rVV10 predicts that an atomically thin sheet of GeS has a CBM depth below vacuum of 3.35 eV. PET-OMat-S (machine-learned potential) gives TaNbVN$_3$ [P3m1, no. 156] a wavenumber of the lowest-lying optical phonon at the Brillouin zone centre (negative if imaginary) of 140.9 cm⁻¹. PBE predicts that an atomically thin sheet of HfSnSSe$_3$ (biaxially strained in plane by +3%) (remark: doubtful) has an E$_{vac}$ − E$_{VBM}$ of 6.00 eV. Experiment gives unstrained Ga (Cmce) a band gap of 0 eV (a metal, no gap). PBEsol gives Ga-I ([010] axis strained uniaxially by -2.4%) a calculated E$_g$ of 0.00 eV. PBE predicts that NbMoCo$_6$ [P$\bar{6}$m2, no. 187] ([11$\bar{2}$0] axis strained uniaxially by -1.2%) has a magnetic moment of 0.24 μB/atom. SevenNet-l3i5 (machine-learned potential) gives In2CO [P-6m2] (remark: without LO-TO splitting) an ω$_{max}$(Γ) of 484 cm⁻¹. AM05 gives TiWRu$_2$ [P4/mmm, no. 123] a ΔE$_f$ of -0.24 eV atom⁻¹. As measured, SiO2 (C2221) has a volume of 15.08 Å³/atom (diffraction). Vashishta (force field) predicts that orthorhombic tridymite (SiO2) [C2221] has a volume of 14.4 Å3/atom. LDA predicts that AlBSb$_2$ [R3m, no. 160] has a wavenumber of the lowest-lying optical phonon at the Brillouin zone centre (negative if imaginary) of 58.50 cm⁻¹. PBE gives VAu$_4$Zn$_9$ [C2/m, no. 12] a magnetic moment of 0.11 μB/atom. SevenNet-l3i5 (machine-learned potential) predicts that CdIn2SiO6 [P-6m2] (remark: without LO-TO splitting) has an ω$_{max}$(Γ) of 1014 cm⁻¹. HSE06 predicts that CdZnO2 [P3m1] (-0.5% biaxial strain in the (0001) plane) has a calculated E$_g$ of 0.94 eV. revTPSS gives Ge$_3$Si$_7$ [Imm2, no. 44] (remark: doubtful: it includes the strain energy of another functional's geometry) a ΔE$_f$ of 0.02 eV atom⁻¹. r²SCAN predicts that Pb$_2$ZrTiO$_6$ [R3m, no. 160] (remark: doubtful: it includes the strain energy of another functional's geometry) has a ΔE$_f$ of -2.66 eV atom⁻¹. LDA predicts that Mg$_3$ZnO$_4$ [Pm$\bar{3}$m, no. 221] ((001) in-plane biaxial strain of -1%) has a volume of 9.2 Å3/atom. Experiment gives ZrO2 (monoclinic, P21/c) a smallest direct gap of 5.3 eV (electron energy loss spectroscopy). r²SCAN gives cubic ZrO$_2$ a calculated E$_g$^dir of 4.268 eV. PW91 gives MnPtAgSn [F$\bar{4}$3m, no. 216] a near-Fermi-level density of states (DOS, window half-width ≈ 0.2 eV) of 0.378 states/eV per atom, a mean Fermi velocity ⟨v$_F$⟩ of 6.279 10⁵ m/s, a spin polarization around the Fermi energy of -7.28 % and a largest on-site spin moment of 3.821 Bohr magnetons. r²SCAN predicts that InAlO3 [R32] (remark: without LO-TO splitting) has an ω$_{max}$(Γ) of 693 cm⁻¹. PW91 predicts that SiSn [P$\bar{3}$m1, no. 164] has a near-Fermi-level density of states (DOS, window half-width ≈ 0.2 eV) of 0.282 states/eV per atom. MS2 gives BiVSe$_4$ [P$\bar{6}$m2, no. 187] a magnetic moment of 0.18 μB/atom. PBE predicts that a sheet of CoCl2 (+1% uniaxial strain along a shortest lattice vector) has an E$_{vac}$ − E$_{VBM}$ of 6.28 eV. r²SCAN gives Ca$_2$MgH$_4$As$_2$O$_{10}$ [P$\bar{1}$, no. 2] (remark: doubtful: it includes the strain energy of another functional's geometry) a ΔE$_f$ of -2.04 eV atom⁻¹. PBE+D3(BJ) predicts that MoSTe [P3m1, no. 156] ((0001) in-plane biaxial strain of +0.8%) has a lattice strain perpendicular to the (0001) planes of -0.332 %. Experimentally, GeSe (Pnma) has a formation enthalpy of -50.3 kJ/mol (298.15 K, fluorine combustion calorimetry). LDA gives GeSe [Ibam] (remark: doubtful: it includes the strain energy of another functional's geometry) a ΔE$_f$ of -0.09 eV atom⁻¹.